DFT results

crystal	symmetry	system	theory	remark	result	lab value
TiV₂N₃	I4/mmm	at the lattice parameters of TiNb₂N₃	DFT (PBEsol)	-	avg. NN distance r_NN 2.073 Å; V-site bond length averaged over the 6 nearest neighbours 2.168 Å	-
theta-Al2O3	C2/m	-	DFT (PBE)	-	lowest optical-branch frequency at the BZ center (negative for an imaginary mode) 189.4 1/cm	-
Fe₃Ni₅Zn₂	P4/mmm	biaxially strained by +1.5% in the (001) plane, cell otherwise fixed	DFT (PBE)	-	total magnetic moment per atom 1.03 Bohr magnetons per atom	-
HfTiO4	I-4m2	-1.2% biaxial strain in the (001) plane	DFT (PBEsol)	without LO-TO splitting	highest optical phonon frequency at Γ 710 1/cm	-
LiNaTa2O6	P4/mmm	-	DFT (PBE)	-	density ρ 6.470 g/cc; avg. NN distance r_NN 2.147 Å; lattice constant a 3.971 Å; cell parameter along the c axis 7.941 Å; Li-site bond length averaged over the 12 nearest neighbours 2.800 Å	-
DyZnTl	P63/mmc	-	DFT (PBEsol)	-	total magnetic moment per atom 1.59 Bohr magnetons per atom	-
VWSe₄	P-6m2	-	DFT (PBE)	-	total magnetic moment per atom 0.15 Bohr magnetons per atom	-
AgPO3	R3m	-	DFT (PBE)	-	conduction-band effective mass 0.48 mₑ	-
WSnS4	P-3m1	-	PBE+D3(BJ)	-	elastic tensor component C11 192.4 GPa; elastic tensor component C12 58.61 GPa; elastic tensor component C13 7.72 GPa; elastic tensor component C33 50.63 GPa; elastic tensor component C44 -3.71 GPa	-
molybdenum phosphide	P6₃/mmc	(0001) in-plane biaxial strain of +1%	DFT-LDA	-	V/N 14.2 Å3/atom	unstrained MoP (P-6m2): volume 14.35 Å³/atom (diffraction)
TiNbN₂	P4/mmm	+0.5% [110] uniaxial strain	PET-MAD-S 1.6 (machine-learned potential)	-	V/N 10.2 Å3/atom	-
GaAl2P3	I-4m2	-	PET-OMat-S (machine-learned potential)	-	G_VRH 48.15 GPa; polycrystalline Young's modulus (Hill) 120.2 GPa; elastic tensor component C11 152.4 GPa; elastic tensor component C12 28.86 GPa; elastic tensor component C13 57.16 GPa; elastic tensor component C33 123.8 GPa	-